Simulation summary

* In5PAs3Sb [R3m, No. 160]: DFT-PBEsol (remark: without LO-TO splitting) highest optical phonon frequency at Γ 296 cm^-1
* MgRuAs2 [R3m, No. 160]: PET-OMAD-S (machine-learned potential) (remark: without LO-TO splitting) highest optical phonon frequency at Γ 310 cm^-1
* AlBN2 [P-4m2, No. 115], +3.6% shear strain between [100] and [001]: DFT (LDA) (remark: without LO-TO splitting) highest optical phonon frequency at Γ 965 cm^-1
* W3TaFe8 [P3m1, No. 156]: EAM (force field) (remark: without LO-TO splitting) highest optical phonon frequency at Γ 443 cm^-1
* In4GaP4As [Imm2]: DFT (LDA) (remark: without LO-TO splitting) highest optical phonon frequency at Γ 345 cm^-1
* barium sulfate [Cmcm, No. 63]: SevenNet-0 (machine-learned potential) (remark: without LO-TO splitting) highest optical phonon frequency at Γ 1038 cm^-1 [expt.: BaSO4 (Pnma): highest zone-centre phonon = 1167 cm⁻¹ (Raman)]
* WNbSSe3 [P3m1, No. 156]: GFN1-xTB (tight binding) (remark: without LO-TO splitting) highest optical phonon frequency at Γ 329 cm^-1
* In4PbSiP4 [Amm2]: PET-OMAD-S (machine-learned potential) (remark: without LO-TO splitting) highest optical phonon frequency at Γ 465 cm^-1
* CsCl-type AgLi [Pm-3m, No. 221]: PET-OMat-S (machine-learned potential) (remark: without LO-TO splitting) highest optical phonon frequency at Γ 307 cm^-1
* K2TaSbO6 [Fm-3m, No. 225]: AM05 (remark: without LO-TO splitting) highest optical phonon frequency at Γ 855 cm^-1
* ordered Cd0.5Zn0.5S [P3m1, No. 156], +1.5% biaxial strain in the (0001) plane: DFT-PBE (remark: without LO-TO splitting) highest optical phonon frequency at Γ 315 cm^-1
* cesium tin(IV) iodide [Fm-3m, No. 225], +2% uniaxial strain along [001], other dimensions held: DFT (LDA) (remark: without LO-TO splitting) highest optical phonon frequency at Γ 162 cm^-1